Calculated properties

Within SevenNet-l3i5 (machine-learned potential), FeHO2 [Cmcm] (started as C2/m) is found to have a mean atomic volume of 9.1 Å3/atom. Measurements on it find a volume of 9.26 Å³/atom (diffraction).
Within DFT-LDA, Ca2H3PO6 [P-62m] (+1.2% uniaxial strain along [0001]) is found to have a mean atomic volume of 9.8 Å3/atom.
GePd4Si [Pmmn] was studied in r2SCAN meta-GGA, where its mean atomic volume equals 14.6 Å3/atom.
Within DFT (PBE), scandium orthoniobate [Cmmm] is found to have a heat of formation of -3.06 eV atom⁻¹.
A sheet of MoSSe was studied in DFT (PBEsol), where its hole eff. mass (directional harmonic avg.) equals 0.653 m_e.
KBiNb2O6 [P4/mmm] (at 2.5 GPa) was studied in DFT (PBE), where its mean atomic volume equals 13.1 Å3/atom.
tantalum monocarbide [P63/mmc] was studied in DFT (PBE), where its average DOS within approximately ±0.2 eV of the Fermi level equals 0.420 states/eV per atom and its ⟨v_F⟩ equals 4.692 10⁵ m/s.
HfZr2NbO8 [R-3m] (at 2.5 GPa) was studied in DFT (PBEsol), where its volume change equals -0.920 %.